Calculated properties

With r2SCAN, we obtain for Sc4Pt3Sn [Pmm2, No. 25] a mean atomic volume of 19.8 Å³/atom.
Calculations on the NaLi4NBr2(11-20) surface [R-3m, No. 166] (3.8 Å slab) with HSE12s yield a calculated band-gap energy of 2.10 eV.
Calculations on the Y2ScRh3(010) surface [Cmmm, No. 65] (14.1 Å slab) with PET-OMat-S (machine-learned potential) yield a surface energy per unit area of 1.10 J/m².
With PBEsol, we obtain for Rh2CoSe6 [C2/m, No. 12] a unit-cell edge length a of 18.28 Å, a b of 3.650 Å, a c-axis lattice parameter of 4.821 Å, a ρ_calc of 7.626 g/cm3, a mean distance to the closest neighbouring atom of 2.402 Å and a lattice parameter β (conventional cell) of 90.03 °.
With HISS, we obtain for the (110) surface of Pd2InAl [P4/mmm] (8.6 Å film) a calculated band-gap energy of 0.00 eV.
With r2SCAN+rVV10, we obtain for indium replacing platinum (In(Pt)) in Sr3CuPtO6 [C2/c, No. 15] (1/4 substitution) (remark: not the ground state) a total magnetization of the cell of 3 Bohr magnetons and a maximum local spin moment of 0.585 Bohr magnetons.
With r2SCAN+rVV10, we obtain for W2VReTe8 [Imm2] a ρ_calc of 8.795 g/cm3, a mean distance to the closest neighbouring atom of 2.702 Å, a unit-cell edge length a of 3.533 Å, a b of 28.33 Å, a c-axis lattice parameter of 6.133 Å and a mean bond length at the W site for 6-fold coordination of 2.725 Å.
Calculations on the (100) surface of BaNi2Si [Pmmn] (8.0 Å film) with HSE06 (remark: doubtful) yield a D(E) averaged from about 0.2 eV below to about 0.2 eV above EF of 0.376 states/eV per atom.
Calculations on a free-standing 2D crystal of YBr3 (yttrium tribromide) [R-3, No. 148] (1-layer slab) with LDA yield an IP of 7.62 eV.
With PET-OMat-S (machine-learned potential), we obtain for neutral hydrogen in an interstitial position (H(i)) in RbMgBiCl6 [P312, No. 149] (pure-element reservoirs, 27-atom supercell) a defect formation enthalpy ΔHf of 1.73 eV.
With r2SCAN+rVV10, we obtain for Bi2Te2Se [Cm, No. 8] a calculated band-gap energy of 0.47 eV. Experiment gives Bi2Te2Se (kawazulite, rhombohedral tetradymite-type, R-3m) a band gap of 0.3 eV (single crystal, 295 K, infrared reflectance with Kramers-Kronig analysis).
Calculations on the Zr4CoGa(101) surface [P4/mcc, No. 124] (8.3 Å slab) with r2SCAN yield a WF of 3.60 eV.
Calculations on the Ta2VRu5(100) surface [Pbam, No. 55] (13.3 Å slab) with HSE06 (remark: doubtful: it includes the strain energy of another functional's geometry) yield a surface energy per unit area of 3.27 J/m².
Calculations on neutral copper in an interstitial position (Cu(i)) in RbKTeF6 [P3, No. 143] (supercell of 27 atoms) with PBEsol+U yield a total magnetization of the cell of 1 Bohr magnetons and a maximum local spin moment of 0.509 Bohr magnetons.
With HSE06, we obtain for a neutral germanium antisite on the silicon site (Ge(Si)) (site 3 of 6) in Si6GeSn5 [Cm, No. 8] (pure-element reservoirs, 36-atom supercell) (remark: doubtful: it includes the strain energy of another functional's geometry) a defect formation enthalpy ΔHf of -0.19 eV.
Calculations on the (100) surface of Cd3Zn2S3Te2 [I-4m2] (4.2 Å film) with N12 yield an electron affinity χ of 3.29 eV.